formula & symmetry & system & method & remark & result & lab value \\
\hline
Mg2MnI6 & C2/m & - & r2SCAN+rVV10 & - & net magnetic moment 0.56 μB per atom & - \\
Sr4SnPbO8 & C2/m & - & hybrid DFT (HSE06) & doubtful & hole mass (harmonic mean over directions) 2.071 m_e & - \\
AgBSe2 & I-42d & - & hybrid DFT (HSE06) & - & calculated band gap 2.66 eV & - \\
CTiV & P3m1 & superlattice with 1/1 periodicity & PET-MAD-S 1.6 (machine-learned potential) & doubtful: the cell is unstable against strain in DFT & bulk modulus 166 GPa & - \\
CaTiN2 & I-42d & at the lattice parameters of CaSnN2 & DFT-PBEsol & - & calculated band gap 2.20 eV & - \\
Li2CdI4 & P-42m & - & DFT-PBEsol & - & elastic constant C13 11.07 GPa; elastic constant C33 17.22 GPa; elastic constant C44 8.20 GPa; Poisson's ratio (Hill average) 0.315; longitudinal speed of sound in a polycrystal 2.100 km/s; transverse speed of sound in a polycrystal 1.091 km/s & - \\
IrCu & R-3m & - & MACE-MPA-0 (machine-learned potential) & - & volume 13.4 Å³ per atom & - \\
ZnAl2SnN4 & Pm & - & MS1 & - & hole mass (harmonic mean over directions) 0.528 m_e & - \\
CuBS2 & I-42d & - & MS-PBEl & - & calculated band gap 1.97 eV & band gap = 3.61 eV (powder, UV-Vis diffuse reflectance) \\
Rb2KAu3Bi2 & R-3m & - & DFT-PBEsol & without LO-TO splitting & highest zone-center phonon frequency 159 cm⁻¹ & - \\
Be2ZnHgS4 & P-42m & -1% (001) biaxial strain & DFT (r2SCAN) & - & volume 18.0 Å³ per atom & - \\
Y2ScInN4 & I4/mmm & at a pressure of 3 GPa & DFT-PBEsol & - & volume 13.0 Å³ per atom & - \\
Sr2Zn3CdO6 & C2 & - & DFT-PBEsol & - & lowest optical phonon at the zone centre (negative if imaginary) -36.80 cm⁻¹ & - \\
CaCd3 & Pm-3m & - & DFT-PBEsol & doubtful & electron-phonon coupling constant λ 0.729; electrons' mean free path at 300 K 5.583 nm & - \\
Zr4Ag3In & P4/mmm & - & DFT-PBEsol & - & bulk modulus 112 GPa & - \\
Sc6Al2O & Fm-3m & - & TM & - & density of states within about 0.2 eV of the Fermi level 1.016 states/eV per atom & - \\
barium disilicide & P6/mmm & uniaxial strain ε = -1% along [11-20] & hybrid DFT (HSE06) & - & lowest optical phonon at the zone centre (negative if imaginary) -117.3 cm⁻¹ & - \\
SrAg2SiS4 & I222 & - & AM05 & - & calculated band gap 0.61 eV & SrAg2SiS4 (tetragonal, I-42m): band gap = 2.08 eV \\
CsPN2 & Fd-3m & - & rVV10 & without LO-TO splitting & highest zone-center phonon frequency 1113 cm⁻¹ & - \\
Ti4Ga3 & P6/mmm & - & PET-MAD-S 1.6 (machine-learned potential) & - & formation energy -0.44 eV per atom & - \\
NbGa & Cmmm & - & PBEsol+DMFT & - & calculated band gap 0.00 eV & - \\
GeSi3C3Sn & R3m & - & r2SCAN+SOC & - & volume 14.0 Å³ per atom & - \\
Ir4Cu3 & R3 & at a pressure of 10 GPa & hybrid DFT (HSE06) & - & volume 12.8 Å³ per atom & - \\
SrLaAgAl & F-43m & - & LAK & - & density of states within about 0.2 eV of the Fermi level 0.711 states/eV per atom; mean Fermi velocity 3.917 10⁵ m/s & - \\